{"formula": "InGaPAs", "sg": "Cm, monoclinic", "case": "Hf dopant on an In site (HfIn) (next to 3 As and 1 P), 12.5% Hf", "xc": "PBEsol", "remark": "doubtful: the moment doesn't fit the electron count, so bands are partly filled on this k-mesh", "total spin magnetic moment of the cell [μ_B]": 0.778, "largest atomic spin magnetic moment [μ_B]": 0.198}
{"formula": "3R-molybdenum disulfide", "sg": "R3m, rhombohedral", "case": "2D sheet, 1 layer", "xc": "LDA", "IP [eV]": 6.2, "expt.": "MoS2 (2H monolayer, P63/mmc): ionisation energy 6.02 eV (monolayer, UPS)"}
{"formula": "MnTiSb2", "sg": "P-3m1, trigonal", "xc": "PBE", "mean atomic volume [Å3/atom]": 21}
{"formula": "corundum-type In2O3", "sg": "R-3c", "case": "(0001) surface, 4.9 Å film", "xc": "PBEsol", "remark": "doubtful: it includes the strain energy of another functional's geometry", "surface energy [J/m²]": 1.2}
{"formula": "CuAu-type NiPt", "case": "(110) surface, 5.7 Å film", "xc": "vdW-DF-cx", "vacuum work function [eV]": 5.1}
{"formula": "HfTiO4", "sg": "I-4m2", "case": "(100) surface, 7.8 Å film", "xc": "rSCAN", "electron affinity (EA) [eV]": 3.9}
{"formula": "InGa2P3", "sg": "Cmc21, orthorhombic", "xc": "PBE+D3", "remark": "doubtful: it includes the strain energy of another functional's geometry", "E_f [eV atom⁻¹]": -0.4}
{"formula": "BaSrNb2O6", "sg": "P4/mmm", "xc": "PBEsol", "a-axis length [angstrom]": 4.049, "unit-cell parameter c [angstrom]": 8.094}
{"formula": "BiSb3SeTe5", "sg": "Cm, monoclinic", "case": "neutral Te vacancy (VTe) (site 4 of 5), 30-atom cell", "xc": "LDA", "calculated maximum gap around the Fermi energy [eV]": 0.216, "calculated HOMO-LUMO gap [eV]": 0.216}
{"formula": "TiNiGe", "sg": "Pnma", "case": "(010) surface, 3.7 Å film", "xc": "MACE-MPA-0 (machine-learned potential)", "surface energy [J/m²]": 1.8}
{"formula": "monoclinic germanium phosphide", "case": "2D sheet, 2 layers", "xc": "LDA", "harmonic average of the effective mass of holes over crystal directions [m_0]": 0.849}
{"formula": "BiSb (bismuth antimonide)", "sg": "R3m, rhombohedral", "case": "(11-20) surface, 6.7 Å film", "xc": "PBEsol", "IP [eV]": 4.5}
{"formula": "Pb4SnSe4Te", "sg": "R3m, rhombohedral", "case": "(11-20) surface, 6.5 Å film", "xc": "PBE", "remark": "doubtful: it includes the strain energy of another functional's geometry", "surface energy [J/m²]": 0.4}
{"formula": "Zr3O", "sg": "P6322", "case": "W substituting for Zr, 1 in 18", "xc": "PET-OMAD-S (machine-learned potential)", "ΔE_sub [eV]": 2.1}
{"formula": "AsI3 (arsenic triiodide)", "sg": "R-3, rhombohedral", "xc": "r2SCAN+D3(BJ)", "K0 [GPa]": 7}
{"formula": "ferrite (iron)", "case": "(111) surface, 4.1 Å film", "xc": "PBEsol", "vacuum work function [eV]": 3.6, "expt.": "work function 4.81 eV (bcc, single crystal, (111) face, photoemission)"}